Calculated properties

We ran PET-MAD-S 1.6+D3(BJ) (machine-learned potential) on In₅AlAs₆ in P3m1, trigonal and found that its cell volume per atom is 27.1 Å³/atom.

We ran r2SCAN+rVV10 on InGa₃O₆ in Cm, monoclinic and found that its cell volume per atom is 11.3 Å³/atom.

We ran r2SCAN+D3(BJ) on Ta3Nb4 in I4/mmm (-1.5% biaxial strain in the (110) plane) and found that its cell volume per atom is 17.5 Å³/atom.

We ran r2SCAN-L on AuIn₂ in Fm-3m, cubic (biaxially strained by +1% in the (110) plane) and found that its cell volume per atom is 24.9 Å³/atom. In experiments on unstrained AuIn2 (Fm-3m), the volume is 22.91 Å³/atom (diffraction).

We ran PET-OMAD-S (machine-learned potential) on VMo in Pm-3m, cubic and found that its cell volume per atom is 14.0 Å³/atom.

When HfZr₄TaN₆ in P3m1, trigonal is calculated with r2SCAN meta-GGA, the cell volume per atom is 11.7 Å³/atom.

We ran DFT (PBEsol) on TaNb₂Rh₃ in P4/mmm, tetragonal and found that its cell volume per atom is 15.4 Å³/atom.

When SrLa₂S₂F₄ in I4/mmm, tetragonal (biaxially strained by +1% in the (001) plane) is calculated with HISS+SOC, the cell volume per atom is 18.2 Å³/atom.

When LaCuO2 in C2/m is calculated with DFT (PBEsol), the cell volume per atom is 17.7 Å³/atom. As measured, LaCuO2 (R-3m) has a volume of 18.10 Å³/atom (diffraction).

We ran DFT (PBEsol) on InAu₂Bi in Pm, monoclinic and found that its cell volume per atom is 22.3 Å³/atom.

We ran vdW-DF-cx on IrRhZn₄Si₂ in P-6m2, hexagonal and found that its cell volume per atom is 14.6 Å³/atom.

When Y2ScPt6Pd3 in C2/m (+1.5% biaxial strain in the (010) plane) is calculated with optB88-vdW, the cell volume per atom is 17.4 Å³/atom.

We ran r2SCAN meta-GGA on La2PdCu in Amm2 and found that its cell volume per atom is 25.5 Å³/atom.

We ran DFT (PBEsol) on BaInO₆I in P312, trigonal and found that its cell volume per atom is 16.0 Å³/atom.

When Cd2SiS4 in I-42m is calculated with DFT (PBEsol), the cell volume per atom is 23.9 Å³/atom.

When shandite-type Ni₃In₂Se₂ (at 16 gigapascals) is calculated with SevenNet-0 (machine-learned potential), the cell volume per atom is 15.0 Å³/atom.